## Hg5S3SeTe in R3m
SevenNet-l3i5 (machine-learned potential) results
volume: 23.7 Å^3/atom

## zinc(II) oxide (ZnO) in P3m1, ε_biax = +3.6% in the (0001) plane
r²SCAN results
volume: 12.3 Å^3/atom
experiment: unstrained ZnO (P63mc): volume 11.90 Å³/atom (293 K, diffraction)

## Ca3ScNSb2 in Immm, -0.5% uniaxial strain along [010]
PBEsol results
volume: 23.5 Å^3/atom

## TiV5 in P-3m1
PET-OMat-S (machine-learned potential) results
volume: 14.0 Å^3/atom